Crystal; Space group; Theory; Remark; Bulk modulus [GPa]; expt.
Y2SnN2; I4/mmm; MACE-MPA-0 (machine-learned potential); doubtful: it relaxed to a cell whose proportions differ from the given one's by over 8%; 62; -
Na₃InP₂O₈; C2/m; SevenNet-0+D3(BJ) (machine-learned potential); -; 77; -
Ti₂NiAu; P4mm; PBEsol; -; 162; -
CsBiS₂; R3m; PET-OMat-S+D3(BJ) (machine-learned potential); -; 39; -
InSiS₃; C2/m; r2SCAN+D3(BJ); -; 28; -
Mg₃Pt₃Ge; R3̄m; PET-MAD-S 1.6 (machine-learned potential); -; 110; -
NbRh2Al; P4/mmm; HSE06; -; 235; -
TaSb4; C2/c; PET-OMat-S (machine-learned potential); -; 55; -
Ni₆BSn₂; Fm3̄m; GAM; -; 159; -
Sc2Zr2Cu; I4/mmm; PBEsol; -; 86; -
lead metavanadate; P3̄1m; SevenNet-l3i5 (machine-learned potential); -; 87; PbV2O6 (Pnma): bulk modulus 86.1 GPa (synchrotron powder X-ray diffraction under pressure in neon)
Li₂NaAuO; P4/mmm; PBEsol; -; 47; -
Hg3S2Se; Imm2; LDA; -; 62; -
Y₃Al; Pm3̄m; PET-OMAD-S (machine-learned potential); -; 49; -
ScPt2In; P4/mmm; PBEsol; -; 159; -
RbBeP; P6̄m2; PET-OMAD-S (machine-learned potential); -; 42; -
CsMg₄PAs₂; P4/mmm; optPBE-vdW; -; 30; -
KBaP; F4̄3m; HSE06; -; 27; -
Ca₂Ni₃Sn; R3̄m; PBEsol; -; 91; -
TiSiC₂; R3m; PBEsol; -; 190; -
YSc₅WO₁₂; P1; PBEsol; -; 172; -
CdZn₄S₄Se; R3m; PBEsol; -; 70; -
Ti₂ZrNi; P4/mmm; HSE06; -; 129; -
Nb₂MoAl₉; Fmmm; HSE06; -; 142; -
AgAl5; P2/m; EAM (force field); -; 91; -
SrAl₂Po₄; I422; PET-MAD-S 1.6 (machine-learned potential); -; 24; -
PdIn₂; P4/mmm; SevenNet-l3i5 (machine-learned potential); -; 63; -
Ca₆MgCd₃Al₂; I4mm; PET-MAD-S 1.6 (machine-learned potential); -; 33; -
BeMg₃STe₃; R3m; PBEsol; -; 46; -
ordered NaCl₀.₅I₀.₅; I4̄2d; PET-OMat-S (machine-learned potential); -; 13; -
AgCuGa₄; P4/mmm; HSE06; -; 65; -
MgTiN₂; R3̄m; PBEsol; -; 214; -